Simulation summary

At the PBEsol level, 2H-CuAlO2 [P6_3/mmc, no. 194] shows a volume per atom of 10 Å³/atom. When CuAlO2 (P63/mmc) is measured, the volume is 9.99 Å³/atom (diffraction).
According to MACE-MPA-0 (machine-learned potential), SnWO5 [I4mm, no. 107] has a volume per atom of 19 Å³/atom.
At the PET-MAD-S 1.6 (machine-learned potential) level, ZrTa2Nb3N6 [Cm, no. 8] (uniaxial [001] strain of -0.75%) shows an elastic strain energy of 0.862 meV per atom and a uniaxial normal stress (compression negative) of -3.372 GPa.
At the r2SCAN+rVV10 level, Zr4CoHg [I422, no. 97] (remark: doubtful: it includes the strain energy of another functional's geometry) shows a formation energy per atom of -0.1 eV atom⁻¹.
According to PW91, Mg3Zn5S7Se [P3m1, no. 156] has a conduction-band effective mass of 0.20 m0.
According to LDA, AlBN2 [R3m, no. 160] has a volume per atom of 8 Å³/atom.
At the PET-MAD-S 1.6 (machine-learned potential) level, a two-dimensional (2D) nanosheet of GaTe (in-plane strain: +2%, biaxial) shows a lowest q = 0 optical phonon frequency ν_opt (minus sign if imaginary) of 44.57 cm-1.
According to r2SCAN, HfTi3O8 [P-42m, no. 111] (remark: without LO-TO splitting) has a highest-frequency Γ mode without LO–TO splitting of 795 cm-1.
At the PBE level, BaSnP2O8 [C2/m] (-1.5% uniaxial strain along [010]) (remark: doubtful) shows a mh* (harmonic average over directions) of 2.293 m0.
According to PET-OMAD-S (machine-learned potential), SrRu2As2 [I4/mmm, no. 139] has a volume per atom of 19 Å³/atom.
At the PBE level, BiFeO3 [Pm-3m] shows a magnetization M of 0.6 μB per atom. Experimentally, BiFeO3 (perovskite) has a saturation moment per atom of 0.01 μB (in a saturating field, 5 K, weak ferromagnetism of canted antiferromagnet, epitaxial film, SQUID magnetometry).
According to SevenNet-l3i5 (machine-learned potential), AgLaNCl [R3m, no. 160] (+3% isotropic strain within the (0001) plane) has an elastic strain energy of 16.04 meV per atom and a mean in-plane stress (negative in compression) of 4.085 GPa.